formula; symmetry; system; method; result; experimental value
VCo3Si8; Cmmm; -; PBE; average volume per atom 13.7 Å³ per atom; -
ordered Sn0.5Ge0.5O2; Cmmm; +3% strain along the [001] axis, no transverse cell relaxation; PBE; "strain energy 11.07 meV/atom; tension-positive uniaxial stress 10.07 GPa"; -
In2GaTe2Se; Immm; +3% uniaxial strain along [010]; PBEsol; "DOS near EF (about ±0.2 eV) 0.349 states/eV per atom; strain energy 4.986 meV/atom; tension-positive uniaxial stress 1.891 GPa"; -
wurtzite BeSe; P63mc; -; PBE; direction-averaged hole mass mh (harmonic mean) 0.446 mₑ; -
HfTiW2Si4; Pm; -; LDA; DOS near EF (about ±0.2 eV) 0.352 states/eV per atom; -
beta-BiI; -; -; r2SCAN+D3(BJ); average volume per atom 40.9 Å³ per atom; volume = 39.78 Å³/atom (diffraction)
TaWS4; P-6m2; -; PBE+D3(BJ); "elastic stiffness c33 70.72 GPa; elastic stiffness c44 14.62 GPa"; -
ordered In0.25Ga0.75Sb; Amm2; -; PET-OMat-S (machine-learned potential); "polycrystalline shear modulus in the Voigt-Reuss-Hill approximation 24.10 GPa; Young's modulus E in the Hill approximation 60.58 GPa"; -